At the rev-vdW-DF2 level, 3R-MoSe₂ (space group R3m, #160) (uniaxially strained by -2.4% along [0001]) shows a lowest Γ-point phonon frequency excluding acoustic modes (imaginary reported as negative) of 166.6 cm⁻¹, a directionally averaged lattice thermal conductivity κL at 300 K of 28.03 W/m·K, a κph(300 K) perpendicular to the c axis of 39.60 W/m·K, a phonon thermal conductivity along the c-axis at 300 K of 4.894 W/m·K and an isotropic average of the lattice thermal conductivity tensor at 300 K in the absence of isotopic disorder of 30.66 W/m·K. As measured, unstrained MoSe2 (P63/mmc) has a thermal conductivity of 35 W/(m K) (in the basal plane, 295 K, time-domain thermoreflectance), a thermal conductivity of 30 W/(m K) (in the basal plane, 295 K, frequency-domain magneto-optical Kerr effect) and a thermal conductivity of 2.5 W/(m K) (along c, 295 K, time-domain thermoreflectance).